Experimentally, V (Im-3m) has a shear modulus of 46.7 GPa (A2), a Young's modulus of 127.6 GPa (A2), a Poisson's ratio of 0.365 (isotropic), a C11 of 229 GPa (bcc) and a C12 of 120 GPa (298 K, ultrasonic pulse superposition). With BLYP, we obtain for V in Im-3m an aggregate shear modulus of 14.2 GPa, a polycrystalline Young's modulus E of 41.4 GPa, an effective isotropic Poisson ratio of 0.459, a single-crystal elastic constant C11 of 244 GPa, a single-crystal elastic constant C12 of 133 GPa and a single-crystal elastic constant C13 of 133 GPa. Experiment gives ScB2 (P6/mmm) a bulk modulus of 196 GPa (powder, high-pressure X-ray diffraction). With optB86b-vdW, we obtain for AlB2-type ScB2 in P6/mmm a bulk modulus B0 of 195 GPa.